DFT results

Formula & Space group & expt. & Theory & Remark & net magnetic moment μ [μB per atom] \\
\hline
D019 Fe3Sn & - & saturation moment per atom 1.7 μB (single crystal, 2 K, SQUID magnetometry) & r2SCAN & - & 2.00 \\
InTaOF4 & P4/mmm & - & HSE06 & - & 0.00 \\
Rh2SiAs2Te & P21 & - & HSEsol & - & 0.00 \\
AgMg2AlS4 & Pmn21 & - & r2SCAN & - & 0.00 \\
Rb3AgAu3 & Cmcm & - & r2SCAN+rVV10 & - & 0.00 \\
Gd2Mo4O15 & P-1 & - & r2SCAN & the magnetic order is undecided & 0.00 \\
Rb2Zn3Sn2Sb6 & I-43m & - & r2SCAN & - & 0.00 \\
zincblende CdS & F-43m & - & r2SCAN+rVV10 & - & 0.00 \\
Ca2O & P4_2/mnm & - & r2SCAN & - & 0.00 \\
TiGeO3 & R-3 & - & r2SCAN & - & 0.00 \\
NiO2 & Pnnm & - & r2SCAN+U & - & 0.00 \\
CuAlO2 & Pna21 & - & r2SCAN & - & 0.00 \\
Au2InAlTe4 & I-4 & - & r2SCAN & - & 0.00 \\
NbI3 & Pmmn & - & r2SCAN+rVV10 & - & 0.00 \\
1T-PtS2 & P-3m1 & - & rev-vdW-DF2 & - & 0.00 \\
Na2AlNbO5 & Cc & - & r2SCAN & - & 0.00 \\
TaS3 & Pnma & - & vdW-DF3-opt2 & - & 0.00 \\
CsCuGeSe3 & P222_1 & - & HSE06 & - & 0.00 \\
MnMoO4 & I4_1/a & - & r2SCAN+U & - & 0.00 \\
Sn4Bi3 & I-43d & - & r2SCAN+rVV10 & - & 0.00 \\
SiO2 & P-62c & - & r2SCAN & - & 0.00 \\
MgZr2 & R-3m & - & r2SCAN & - & 0.00 \\
GaS & R-3m & - & r2SCANh & - & 0.00 \\
CoSc3O6 & R-3 & - & r2SCAN+rVV10 & - & 0.00 \\
Y5Sn2Te5 & I4/mmm & - & r2SCAN & - & 0.00 \\
NbGe2 & Fddd & - & r2SCAN & - & 0.00 \\
CsKPdC2 & C2/m & - & r2SCAN & - & 0.00 \\
ScMnNi2 & P4/mmm & - & r2SCAN & - & 1.09 \\
Mg2CdTe3 & Imm2 & - & r2SCAN+rVV10 & - & 0.00 \\
MgGeN2 & Pca2_1 & - & r2SCAN+rVV10 & - & 0.00 \\
Ti4VC4 & I4/m & - & r2SCAN & - & 0.00 \\
Sr3CaHgSi & P2_1/m & - & r2SCAN & - & 0.00 \\